Computed values

Compound	Space group	Case	Theory	Remark	Result	measured
orthorhombic GeSe	-	ultrathin sheet, layer count 1	LDA	doubtful: it includes the strain energy of another functional's geometry	enthalpy of formation -0.11 eV per atom	-
wurtzite BN	-	(11-20) facet, film thickness 11.5 Å	r²SCAN	-	ionisation energy 6.95 eV	-
B1 ErAs	-	-	CHGNet 0.3.0 (machine-learned potential)	not the ground state	volume per atom 24.1 Å3/atom	volume 23.54 Å³/atom (diffraction)
natrite (Na2CO3)	-	-	GGA-PBEsol	-	volume per atom 11.4 Å3/atom	volume 11.39 Å³/atom (110 K, diffraction)
In2PAs	R3m	(11-20) surface, 4.3 Å film	r²SCAN	-	EA 3.49 eV	-
Li1 Mn1 O4 P1	No. 82	(100) facet, film thickness 9.7 Å	LDA	-	EA 4.40 eV	-
AgInSn	Amm2	(010) surface, 3.5 Å film	GGA-PBE	-	electron work function 4.03 eV	-
S1 Se1 W1	No. 8	-	MS2	doubtful: it includes the strain energy of another functional's geometry	enthalpy of formation -0.69 eV per atom	-
Al5 As1 Ga1 P5	No. 25	neutral P_Al (next to 4 P), simulation box of 24 atoms	PBE+D3(BJ)	-	largest local spin magnetic moment μ_spin 0.000 Bohr magnetons	-
wurtzite AlAs	-	-	HSE	-	theoretical energy band gap 2.41 eV	AlAs (F-43m): band gap 2.16 eV
Co1 Mo1 Si1	-	(110)-oriented film, about 8 Å thick, orientation given in the ordered crystal's axes, with platinum in place of the outermost cobalt	GGA-PBE	-	density of states within about 0.2 eV of the Fermi energy 0.539 states/eV per atom; spin polarization P close to the Fermi level 52.93 %; largest local spin magnetic moment μ_spin 0.670 Bohr magnetons	-
Cr2 O6 V1	No. 136	(001) facet, film thickness 12.8 Å	GGA-PBEsol	-	net magnetization 0.56 μB per atom	-
S1 Se2 Y2	No. 187	(11-20) facet, film thickness 8.8 Å	MACE-MPA-0 (machine-learned potential)	-	surface energy σ 0.58 J m⁻²	-
B2 FeRh	No. 221	(110) facet, film thickness 17.0 Å	GGA-PBE	-	electron work function 4.76 eV	-
Re1 Si4 V1	No. 12	(100) facet, film thickness 7.7 Å	r²SCAN	-	density of states within about 0.2 eV of the Fermi energy 0.558 states/eV per atom	-
Mg4 Rb1 Sb4 Y1	No. 10	-	SevenNet-l3i5 (machine-learned potential)	-	volume per atom 30.4 Å3/atom	-
alpha-Ge3N4	-	neutral v_N (site 4 of 4), simulation box of 28 atoms	PBE+D3(BJ)	doubtful	total spin magnetic moment of the cell 0.285 Bohr magnetons; largest local spin magnetic moment μ_spin 0.034 Bohr magnetons	-
Ni3Sn	P63/mmc	-	GGA-PBEsol	-	length of lattice vector a 5.232 Å; unit-cell edge length c 4.195 Å; ρ_calc 9.846 g/cm3; mean nearest-neighbour distance 2.532 Å; minimum distance between any two atoms 2.504 Å	a = 5.29, c = 4.24 Å (DO19)
Bi3SbSe6	-	neutral Bi vacancy (site 2 of 3) in a sheet, 20-atom cell	LDA	-	thickness d from the bottommost to the topmost atom 6.916 Å; average outward displacement of the defect's nearest neighbors -0.052 Å; largest displacement of a host atom 0.288 Å	-
Au1 Cu1	-	(110)-oriented film, ≈10 Å thick, Au → Ni substitution at the outermost Au sites	GGA-PBE	doubtful	density of states within about 0.2 eV of the Fermi energy 0.476 states/eV per atom	-
ordered Al0.5Ga0.5F3	No. 148	-	revPBE+D3(BJ)	-	volume per atom 11.5 Å3/atom	-
In3 N1 P2	No. 156	(11-20) facet, film thickness 5.9 Å	r²SCAN	-	mean nearest-neighbour distance 2.321 Å; separation of the film's two opposite outermost atomic planes 4.707 Å; minimum distance between any two atoms 2.073 Å	-
InTe	Fm-3m	neutral In vacancy, 32-atom cell	GGA-PBEsol	-	average outward displacement of the defect's nearest neighbors 0.016 Å; largest displacement of a host atom 0.029 Å	-
Cu2 Te2 Tl1	No. 139	Ag_Cu, 1 out of 10	r²SCAN	-	length of lattice vector a 4.040 Å; unit-cell edge length c 15.54 Å; mean distance between the dopant and its 8 nearest neighbours 2.831 Å; ΔV_atom/V_atom 1.544 %	-